Calculated properties

Within r2SCAN, Ga3C (space group P-1) is found to have a heat of formation of 0.1 eV/atom.
Within r2SCAN+U, Eu1 O4 Pr1 Ti1 (space group Pc) is found to have a heat of formation of -3.3 eV/atom.
Within r2SCAN+rVV10, Bi1 In2 Na1 (space group Pmma) is found to have a heat of formation of -0.2 eV/atom.
Al1 Mo4 N5 (space group R3m) was studied in r2SCAN, where its heat of formation equals -0.6 eV/atom.
Within r2SCAN+rVV10, As1 Cs3 F7 (space group P4/mbm) is found to have a heat of formation of -2.7 eV/atom.
Ca1 Ga2 Te6 W1 (space group P-1) was studied in r2SCAN, where its heat of formation equals -0.6 eV/atom.
Al1 S3 Ti1 (space group P2/c) was studied in r2SCAN+rVV10, where its heat of formation equals -1.4 eV/atom.
Ni1 Sc1 (space group Pm-3m) was studied in r2SCAN, where its heat of formation equals -0.5 eV/atom. Measurements on it find a formation enthalpy of -89.4 kJ/mol (powder, direct synthesis calorimetry).
Fe2 O9 W2 (space group Cmc21) was studied in HSE06, where its heat of formation equals -1.9 eV/atom.
Ag1 O5 Sm1 U1 (space group P-1) was studied in r2SCAN+rVV10, where its heat of formation equals -2.9 eV/atom.
Ge1 P4 Si2 (space group P-1) was studied in r2SCAN+rVV10, where its heat of formation equals -0.1 eV/atom.
Within HSE06+D3, Hf1 Sb1 Se6 Si1 (space group P-1) is found to have a heat of formation of -0.7 eV/atom.
Within r2SCAN, C1 Pt4 Ta3 (space group P-1) is found to have a heat of formation of -0.6 eV/atom.
Within r2SCAN, N1 O4 Ta3 (space group P63/m) is found to have a heat of formation of -2.5 eV/atom.
Al1 Ca3 O12 Tb1 Ti3 (space group Pc) was studied in B3LYP, where its heat of formation equals -3.5 eV/atom.
Within r2SCAN, Sn1 Zn2 Zr2 (space group Cmmm) is found to have a heat of formation of -0.4 eV/atom.